Simulation summary

When the (110) surface of BiK3O4 [P-1] (film 7.6 angstroms in thickness) is calculated with HSE06, the computed smallest direct gap is 2.820 eV. We ran PBEsol on the (10-11) surface of Y3Se2 [R-3c] (14.2 Å film) and found that its mean nearest-neighbor separation is 2.751 angstrom, its vertical distance between the film's topmost and bottommost nuclei is 12.95 angstrom and its minimum distance between any two atoms is 2.703 angstrom. When Al2Cu2SeTe3 [Cm] is calculated with N12 (remark: doubtful: it includes the strain energy of another functional's geometry), the formation enthalpy is -0.27 eV per atom. We ran WC on the (001) surface of Pt2Rh [I4_1/amd] (film 5.8 angstroms in thickness) and found that its computed band gap Eg is 0.00 eV. We ran r²SCAN on the (100) surface of Sn2Au2Sr [P4/nmm] (film 4.6 angstroms in thickness) (remark: doubtful) and found that its electronic density of states near the Fermi level (within about 0.2 eV) is 0.527 states/eV per atom. When Al5GaS6 [Cm] is calculated with r²SCAN+D3(BJ) (remark: doubtful), the a-axis lattice constant is 16.08 angstrom. Experiment gives MgC2 (P42/mnm) a = 3.934, c = 5.021 Å (powder, diffraction). We ran r²SCAN on MgC2 [P42/mnm] and found that its a-axis lattice constant is 3.936 angstrom and its cell parameter along the c axis is 4.934 angstrom. We ran HISS on the (100) surface of AlGa2NP2 [I-4m2] (film 3.6 angstroms in thickness) and found that its computed smallest direct gap is 2.532 eV. We ran HSE06 on V4MgO10 [Amm2] and found that its electronic density of states near the Fermi level (within about 0.4 eV) is 0.000 states/eV per atom and its highest spin moment of any atom is 0.769 μ_B. We ran HSE06 on the (001) surface of ScY4La4 [I4/mmm] (film 10.1 angstroms in thickness) and found that its computed band gap Eg is 0.00 eV. When As_Nb in cubic NbBaO3 (1 out of 7) is calculated with r²SCAN+D3(BJ)-ATM+SOC (remark: doubtful: it includes the strain energy of another functional's geometry), the substitution energy E_sub is 4.99 eV. When Li_Pt in L1₁-ordered CuPt (1 out of 16) is calculated with r²SCAN+SOC, the electronic density of states near the Fermi level (within about 0.4 eV) is 0.470 states/eV per atom. When neutral V_Zn (site 1 of 3) in Zn11Ca [I4_1/amd] (periodic cell with 24 atoms) is calculated with AM05, the electronic density of states near the Fermi level (within about 0.4 eV) is 0.235 states/eV per atom. We ran PBEsol on Sn3Si13 [Cm] and found that its a-axis lattice constant is 6.895 angstrom, its b-axis lattice constant is 3.981 angstrom and its cell parameter along the c axis is 26.26 angstrom. We ran r²SCAN+D3(BJ) on a free-standing 2D crystal of ZrHf4Se10 [C2/m] (number of layers: 2) and found that its mean nearest-neighbor separation is 2.665 angstrom, its vertical height h between the lowest and highest atoms is 9.334 angstrom and its mean interlayer distance is 6.213 angstrom. When Mn3Fe2Co6Ge [Imm2] is calculated with PET-OMat-S (machine-learned potential), the vt (polycrystal) is 3.293 km s⁻¹ and the Debye characteristic temperature from elastic data is 480.4 K. When Os2YSi2 [I4/mmm] is calculated with HSEsol, the electronic density of states near the Fermi level (within about 0.4 eV) is 0.428 states/eV per atom. When the (110) surface of Rb2HgO2 [I4/mmm] (11.6 Å film) is calculated with PBEsol, the computed band gap Eg is 2.16 eV. We ran vdW-DF-cx on a (100) film of Sc2Co2Zn (about 10 Å thick (on the ordered crystal's own axes)) and found that its electronic density of states near the Fermi level (within about 0.2 eV) is 0.732 states/eV per atom. When BiNi2S [Pmma] is calculated with PBEsol+DMFT, the largest paramagnetic-state d-shell local moment at long times is 0.062 μ_B, the largest equal-time local magnetic moment of any d shell is 0.991 μ_B and the ratio of the quasiparticle effective mass to the band mass is 1.234. When neutral V_N in RhCaN [P4_2/mmc] (periodic cell with 24 atoms) is calculated with r²SCAN, the electronic density of states near the Fermi level (within about 0.4 eV) is 0.603 states/eV per atom. When a free-standing 2D crystal of ScBr3 [R-3] (1L) is calculated with rVV10, the EA is 4.37 eV. We ran vdW-DF2 on a free-standing 2D crystal of YHSe2 [P2_1/m] (number of layers: 2) and found that its cleavage energy is 0.25 J/m^2. When neutral V_Te (site 5 of 5) in Ge3Sb2SeTe5 [Cm] (33-atom supercell, referenced to the pure elements) is calculated with r²SCAN+rVV10, the defect formation energy is 2.22 eV.